DFT results

* tetragonal Hf-Ga compound Hf3Ga2 (P4/mbm, tetragonal): r2SCAN formation energy from the elements -0.52 eV/atom
* orthorhombic Ba-Ca-Sn compound BaCaSn (Pnma, orthorhombic): PBE calculated bandgap 0.27 eV
* cubic PdGeS (P213, cubic): r²SCAN+rVV10 atomic volume 17.1 Å³/atom
* Sr2ScOsO6 (I4/m): r2SCAN net magnetization 0.00 Bohr magnetons per atom
* Li2Cu (Ibam): r²SCAN+rVV10 net magnetization 0.00 Bohr magnetons per atom
* TlBa2NbO6 (Fm-3m): HSE06 formation energy from the elements -2.40 eV/atom
* cubic LuAlF6 (lutetium aluminum fluoride) (Fm-3m, cubic): r2SCAN calculated bandgap 7.55 eV
* hexagonal Lu-Ni-Al compound LuNiAl (P-62m, hexagonal): r2SCAN modulus of rigidity 40 GPa, Young's modulus (Y) 108 GPa
* orthorhombic ZrPdSb (zirconium palladium antimonide) (Pnma, orthorhombic): r2SCAN net magnetization 0.00 Bohr magnetons per atom
* cubic SrNi2AcO6 (strontium nickel actinium oxide) (Fm-3m, cubic): r2SCAN crystallographic density Dx 7.75 g/cm3, ΔE vs. competing phases 67 meV per atom, cohesive energy (E_coh) 5.31 eV/atom, density of states at the Fermi level 0.24 per eV per atom
* orthorhombic SbOF (Aem2, orthorhombic): PBE crystallographic density Dx 4.48 g/cm3, cohesive energy (E_coh) 4.07 eV/atom
* defect chalcopyrite ZnGa2S4 (I-4): HSE06 calculated bandgap 3.61 eV
* tetragonal PbTa2O6 (lead tantalum oxide) (P4/mmm, tetragonal): r2SCAN net magnetization 0.00 Bohr magnetons per atom
* Cs3Al2F9 (R-3m): r2SCAN net magnetization 0.00 Bohr magnetons per atom
* monoclinic KTm(SO4)2 (C2/m, monoclinic): HSE06 (remark: 4f levels left out) calculated lowest direct bandgap 7.79 eV
* BeCoF5 (P4/n): r2SCAN largest site-resolved magnetic moment 3.07 μ_B, magnetization 0.00 T, energy gain of the FM state over the most stable alternative spin configuration -56 meV per magnetic atom
* monoclinic NaLa2RuO6 (sodium lanthanum ruthenium oxide) (P21/c, monoclinic): PBE atomic volume 13.7 Å³/atom; vs measured: volume 13.24 Å³/atom (diffraction)
* cubic Li4Co3H12 (lithium cobalt hydride) (Im-3m, cubic): r2SCAN formation energy from the elements -0.20 eV/atom
* orthorhombic RhPdAs (rhodium palladium arsenide) (Pnma, orthorhombic), compare: mixture: PBEsol PBEsol equilibrium volume 14.69 Å³/atom, E_f (PBEsol) -0.479 eV/atom
* tetragonal RbLiMgI4 (rubidium lithium magnesium iodide) (I-4, tetragonal), compare: mixture: PBEsol PBEsol equilibrium volume 40.99 Å³/atom, E_f (PBEsol) -1.199 eV/atom
* cubic Cs2FeAuF6 (cesium iron gold fluoride) (Fm-3m, cubic): r2SCAN largest site-resolved magnetic moment 3.97 μ_B, magnetization 0.00 T, energy gain of the FM state over the most stable alternative spin configuration -21 meV per magnetic atom
* orthorhombic Sc7Cu2Te2 (scandium copper telluride) (Imm2, orthorhombic): r2SCAN formation energy from the elements -0.59 eV/atom
* monoclinic Rb2CrHfO4 (rubidium chromium hafnium oxide) (P2/m, monoclinic): r2SCAN net magnetization 0.00 Bohr magnetons per atom
* trigonal K3LuBr6 (potassium lutetium bromide) (P-31c, trigonal): HSE06 calculated lowest direct bandgap 5.87 eV